formula, space group, system, theory, remark, volume [Å^3/atom], measured
tetragonal Cs₂HfClBr₅, I4mm, -, PET-MAD-S 1.6 (machine-learned potential), -, 35.5, -
AgAl3Bi2Se2, P-4m2, -, PET-OMat-S (machine-learned potential), -, 29.4, -
orthorhombic Sc₄SiSe₃, Cmmm, -, PET-OMat-S (machine-learned potential), -, 20.7, -
rhombohedral ordered Nb₀.₅Ta₀.₅CrC₂, R3̄m, -, PET-OMat-S (machine-learned potential), -, 10.1, -
triclinic C₅H₄N₂O₃S₂, P1̄, under 2 GPa, rVV10, doubtful: the cell isn't fully relaxed, 10.1, "C5H4N2O3S2 (P-1) at ambient pressure: volume 11.38 Å³/atom (293 K, diffraction)"
orthorhombic chromium diantimonide, Pnn2, +2% strain applied along the [100] axis, PET-OMat-S (machine-learned potential), -, 23.8, unstrained CrSb2 (Pnnm): volume 22.59 Å³/atom (diffraction)
Ti2NbVO8F2, Cm, -, DFT-PBEsol, -, 15.0, -
rhombohedral Ti₃MoCu₃, R3m, -, DFT-PBEsol, -, 14.3, -
Cs2RbIrF6, I4/m, -, DFT-PBEsol, -, 19.7, -
monoclinic BaIn₂O₄, P2₁/m, (100) in-plane biaxial strain of -1.6%, SevenNet-0 (machine-learned potential), -, 16.0, unstrained BaIn2O4 (P21/c): volume 14.68 Å³/atom (diffraction)
C8H7BrO2Ru, P-1, at 4 GPa, r2SCAN+D3(BJ), -, 9.7, "C8H7BrO2Ru (P-1) at ambient pressure: volume 12.71 Å³/atom (298 K, diffraction)"
Ga4AlAs5, I-4, +0.5% biaxial strain in the (001) plane, DFT (LDA), -, 22.3, -
tetragonal HfMo₃N₂, P4mm, -, DFT-PBEsol, -, 12.3, -
trigonal CaCu₂Se₂, P3̄m1, -, DFT-r2SCAN, -, 19.6, -
monoclinic SnIBr₂, C2/m, -, HSE06+D3, -, 47.2, -
tetragonal Zr₂TaSb, P4/mmm, -, DFT-r2SCAN, -, 21.1, -
monoclinic ordered LuTa₀.₅Nb₀.₅O₄, P2, -, DFT-PBEsol, -, 11.7, -
trigonal InMnGaH₆, P312, -, MS2, -, 10.4, -
tetragonal MnMoRh₂, P4/mmm, -, DFT-PBEsol, not the ground state, 13.7, -
tetragonal BaMgIn₃, I4̄m2, -, DFT-PBEsol, -, 28.3, -
orpiment (arsenic trisulfide), -, -2.4% strain applied along the [001] axis, MACE-MPA-0+D3(BJ) (machine-learned potential), -, 22.5, unstrained As2S3 (P21/c): volume 23.14 Å³/atom (diffraction)
rhombohedral RuAgF₆, R3̄, +2.4% strain applied along the [0001] axis, PET-OMat-S (machine-learned potential), -, 16.3, -
trigonal Ga₆P₂AsSb₃, P3m1, (0001) in-plane biaxial strain of -1%, MS-B86bl, -, 24.9, -
cubic Ti₆GeSb, Pm3̄, -, OFR2, -, 16.5, -
orthorhombic LiCuAg₃Zn₄, Imm2, (010) in-plane biaxial strain of +1.5%, DFT-HSE06, -, 15.6, -
tetragonal Ti₅Ru₃, P4/mmm, -, HISS, -, 14.7, -
monoclinic Hg₅ZnS₄TeSe, Pm, under 1 GPa, DFT-PBEsol, -, 25.9, -
La2NiPtO6, C2/m, spins parallel, LDA+U, -, 11.7, -
tetragonal ZrTa₂Fe₃, P4/mmm, (001) in-plane biaxial strain of -1.2%, PET-OMat-S (machine-learned potential), -, 14.7, -
hexagonal LuAu₂, P6/mmm, -, vdW-DF-cx, -, 20.0, -
tetragonal Ir₅Ni, P4/mmm, -, DFT-r2SCAN, -, 13.7, -
tetragonal VNi₂Si₂, I4/mmm, -, DFT-PBEsol, -, 12.1, -